First-principles data

crystal	space group	system	theory	result	observed
GeSi3O8	P3	at 6 GPa	DFT-r2SCAN	unit-cell edge length a 4.788 Å; length of lattice vector c 8.668 Å; density 2.749 g cm⁻³; average nearest-neighbor distance 1.606 Å; d_min(Si–first shell) 1.585 Å; longest Si bond length in the first coordination shell 1.611 Å	-
TiMoN2	R-3m, rhombohedral	-	DFT-PBEsol	unit-cell edge length a 2.979 Å; length of lattice vector c 14.93 Å; density 7.461 g cm⁻³; average nearest-neighbor distance 2.103 Å	-
LiNiAl2	Fm-3m	at 8 GPa	DFT-PBE	unit-cell edge length a 5.758 Å; density 4.162 g cm⁻³; average nearest-neighbor distance 2.493 Å; d_min(Ni–first shell) 2.493 Å; longest Ni bond length in the first coordination shell 2.493 Å; (V − V0)/V0 -6.479 %	-
Si4Ge3Sn	Pm	-	DFT-PBE	unit-cell edge length a 6.630 Å; lattice constant b 4.014 Å; length of lattice vector c 6.983 Å; density 4.012 g cm⁻³; average nearest-neighbor distance 2.433 Å; β angle of the conventional unit cell 90.01 °	-
TaMoS2Se2	P3m1	-1.5% biaxial strain in the (0001) plane	PBE+D3(BJ)	unit-cell edge length a 3.241 Å; length of lattice vector c 12.41 Å; density 7.340 g cm⁻³; average nearest-neighbor distance 2.466 Å; d_min(Ta–first shell) 2.438 Å; longest Ta bond length in the first coordination shell 2.575 Å	-
ordered MoS0.5Se1.5	-	two-dimensional crystal, +2% uniaxial strain in its plane, at right angles to a shortest lattice vector	DFT-PBEsol	unit-cell edge length a 3.221 Å; lattice constant b 5.710 Å; average nearest-neighbor distance 2.456 Å; thickness between the outermost atoms 3.360 Å; d_min(Se–first shell) 2.510 Å; longest Se bond length in the first coordination shell 2.538 Å	-
ZnCdW2O8	P2	+0.8% uniaxial strain along [100]	DFT-r2SCAN	unit-cell edge length a 4.894 Å; lattice constant b 5.833 Å; length of lattice vector c 5.006 Å; density 7.827 g cm⁻³; average nearest-neighbor distance 1.893 Å; d_min(W–first shell) 1.793 Å	-
AlB5N6	P-62m, hexagonal	+1.5% uniaxial strain along [1-100]	r2SCAN+D3(BJ)	unit-cell edge length a 4.559 Å; length of lattice vector c 6.438 Å; density 2.390 g cm⁻³; average nearest-neighbor distance 1.483 Å; d_min(B–first shell) 1.412 Å; longest B bond length in the first coordination shell 1.519 Å	-
In6Se5S	-	two-dimensional crystal	DFT-PBEsol	unit-cell edge length a 6.876 Å; average nearest-neighbor distance 2.602 Å; thickness between the outermost atoms 5.376 Å	-
TaNbW2As8	Cm, monoclinic	-2% biaxial strain in the (100) plane	DFT-r2SCAN	unit-cell edge length a 13.76 Å; lattice constant b 3.321 Å; length of lattice vector c 9.042 Å; density 10.04 g cm⁻³; average nearest-neighbor distance 2.544 Å; d_min(As–first shell) 2.408 Å	-
SrPt2As2	P4/nmm, tetragonal	-1.5% biaxial strain in the (001) plane	DFT-PBEsol	unit-cell edge length a 4.366 Å; length of lattice vector c 10.16 Å; density 10.77 g cm⁻³; average nearest-neighbor distance 2.666 Å; d_min(As–first shell) 2.467 Å; longest As bond length in the first coordination shell 2.567 Å	-
KLaSiS4	P2_1/m, monoclinic	-1.2% biaxial strain in the (001) plane	DFT-r2SCAN	unit-cell edge length a 6.532 Å; lattice constant b 6.538 Å; length of lattice vector c 8.783 Å; density 3.098 g cm⁻³; average nearest-neighbor distance 2.387 Å; d_min(Si–first shell) 2.094 Å	unstrained KLaSiS4 (monoclinic): density = 3.127 g/cm³ (single crystal, from X-ray cell)
TaNbS4	P-3m1	+2.4% uniaxial strain along [1-100]	PBE+D3(BJ)	unit-cell edge length a 3.381 Å; length of lattice vector c 22.92 Å; density 5.970 g cm⁻³; average nearest-neighbor distance 2.469 Å; d_min(Nb–first shell) 2.469 Å; longest Nb bond length in the first coordination shell 2.480 Å	-
CoNiCuSn	P2_1/m, monoclinic	-1.5% uniaxial strain along [001]	DFT-PBE	unit-cell edge length a 4.752 Å; lattice constant b 4.286 Å; length of lattice vector c 5.270 Å; density 9.282 g cm⁻³; average nearest-neighbor distance 2.561 Å; d_min(Ni–first shell) 2.546 Å	-
Zr2Co2In	P4/mbm, tetragonal	-	DFT-PBE	unit-cell edge length a 7.205 Å; length of lattice vector c 3.294 Å	a = 7.205, c = 3.316 Å (powder, X-ray diffraction)
PbSi2Ge3	C222, orthorhombic	+3% biaxial strain in the (010) plane	DFT-PBE	unit-cell edge length a 6.013 Å; lattice constant b 17.10 Å; length of lattice vector c 6.067 Å; density 5.123 g cm⁻³; average nearest-neighbor distance 2.525 Å; d_min(Pb–first shell) 2.724 Å	-
Er2Fe6Co6P7	P-6, hexagonal	-	DFT-PBE	unit-cell edge length a 8.956 Å; length of lattice vector c 3.603 Å	-
ScInAlN3	C2/m, monoclinic	-3.6% biaxial strain in the (100) plane	DFT (LDA)	unit-cell edge length a 13.81 Å; lattice constant b 3.029 Å; length of lattice vector c 5.984 Å; density 6.209 g cm⁻³; average nearest-neighbor distance 2.099 Å; d_min(N–first shell) 2.058 Å	-
Bi2RuFeO6	R3, rhombohedral	+0.8% uniaxial strain along [0001]	DFT-PBE	unit-cell edge length a 5.651 Å; length of lattice vector c 14.00 Å; density 8.632 g cm⁻³; average nearest-neighbor distance 2.086 Å; d_min(Ru–first shell) 2.049 Å; longest Ru bond length in the first coordination shell 2.060 Å	-
zincblende CdSe	-	-	DFT-PBE	unit-cell edge length a 6.202 Å; density 5.329 g cm⁻³; average nearest-neighbor distance 2.686 Å	a = 6.05 Å (sphalerite, 298 K), density = 5.66 g/cm³ (zinc blende)
Ni3Cu3Sn2	Pm, monoclinic	-2% uniaxial strain along [100]	DFT-PBE	unit-cell edge length a 4.467 Å; lattice constant b 4.357 Å; length of lattice vector c 5.606 Å; density 9.195 g cm⁻³; average nearest-neighbor distance 2.571 Å; d_min(Cu–first shell) 2.541 Å	-
InAl3PAs3	Pm, monoclinic	-0.8% uniaxial strain along [001]	DFT-PBEsol	unit-cell edge length a 6.642 Å; lattice constant b 4.051 Å; length of lattice vector c 6.942 Å; density 4.014 g cm⁻³; average nearest-neighbor distance 2.441 Å; d_min(Al–first shell) 2.397 Å	-
In3GaS6	R3	-1.5% biaxial strain in the (0001) plane	DFT-r2SCAN	unit-cell edge length a 6.397 Å; length of lattice vector c 17.66 Å; density 4.827 g cm⁻³; average nearest-neighbor distance 2.486 Å; d_min(In–first shell) 2.532 Å; longest In bond length in the first coordination shell 2.722 Å	-
WSiC2	P6_3mc, hexagonal	-1% biaxial strain in the (11-20) plane	DFT-PBEsol	unit-cell edge length a 3.065 Å; length of lattice vector c 11.11 Å; density 8.592 g cm⁻³; average nearest-neighbor distance 1.918 Å; d_min(Si–first shell) 1.859 Å; longest Si bond length in the first coordination shell 1.929 Å	-